compound & space group & system & functional & average volume per atom [A^3/atom] & measured \\
\hline
CoGe & Pnma, No. 62 & - & MACE-MPA-0 (machine-learned potential) & 13.2 & - \\
rhombohedral Al$_{4}$C$_{3}$ & - & - & PW91 & 11.7 & volume = 11.42 Å³/atom (diffraction) \\
Ga3AlN4 & C2/m & - & GGA-PBE & 9.4 & - \\
LiAg7 & Fm-3m & - & PET-OMAD-S (machine-learned potential) & 16.3 & - \\
ScInSi$_{2}$O$_{7}$ & C2/m, No. 12 & - & SevenNet-0 (machine-learned potential) & 12.1 & - \\
ZnSn$_{2}$PbO$_{4}$ & I4mm, No. 107 & - & GGA-PBE & 18.2 & - \\
AlCu & P$\bar{6}$m2, No. 187 & +0.8% isotropic strain within the (0001) plane & SevenNet-l3i5 (machine-learned potential) & 13.6 & unstrained AlCu (C2/m): volume = 14.03 Å³/atom (diffraction) \\
Al$_{3}$P$_{2}$As & I$\bar{4}$m2, No. 119 & - & PET-MAD-S 1.6 (machine-learned potential) & 21.3 & - \\